DFT results

Ba2SrCu3O6 (C2/m, No. 12) was studied in HSE06, where its calculated Eg (direct) equals 3.06 eV and its ρ equals 5.99 g/cm^3. Within HSE06, NaLiNiP2 (Cmcm, No. 63) is found to have a calculated Eg (direct) of 0.95 eV. CsVH3 (P63/mmc, No. 194) was studied in r2SCAN+rVV10, where its calculated Eg (direct) equals 2.38 eV. Rb5AgO2(CO3) (Pmm2, No. 25) was studied in HSE06, where its calculated Eg (direct) equals 2.45 eV. LiSc(CO3)2 (R-3, No. 148) was studied in HSE06, where its calculated Eg (direct) equals 6.20 eV, its ρ equals 2.86 g/cm^3 and its signed distance to the hull of all other phases (positive above) equals -60 meV/atom. Within r2SCAN+U, manganese metastannate (MnSnO3) (R3c, No. 161) is found to have a calculated Eg (direct) of 1.30 eV. Within r2SCAN+rVV10, ReF4 (I4/mmm) is found to have a calculated Eg (direct) of 1.59 eV. Hg4F9 (R-3m) was studied in HSE06, where its calculated Eg (direct) equals 2.17 eV. Measurements on CsBr (CsCl type, Pm-3m) find a band gap of 7.3 eV (mostly low-temperature values). Within PBE, rock-salt CsBr (Fm-3m) is found to have a calculated Eg (direct) of 4.27 eV. Within HSE06, lithium magnesium orthosilicate (Li2MgSiO4) (Pc, No. 7) is found to have a calculated Eg (direct) of 7.04 eV. Experimentally, Sr2NiTeO6 (C2/m) has an optical gap of 3.71 eV (from a Tauc plot for direct transitions, at 298 K, by diffuse reflectance, on a powder). Within HSE06, Sr2NiTeO6 (I4/m, No. 87) is found to have a calculated Eg (direct) of 3.69 eV. CsAuSb (Cmcm, No. 63) was studied in HSEsol, where its calculated Eg (direct) equals 1.64 eV and its ρ equals 6.60 g/cm^3.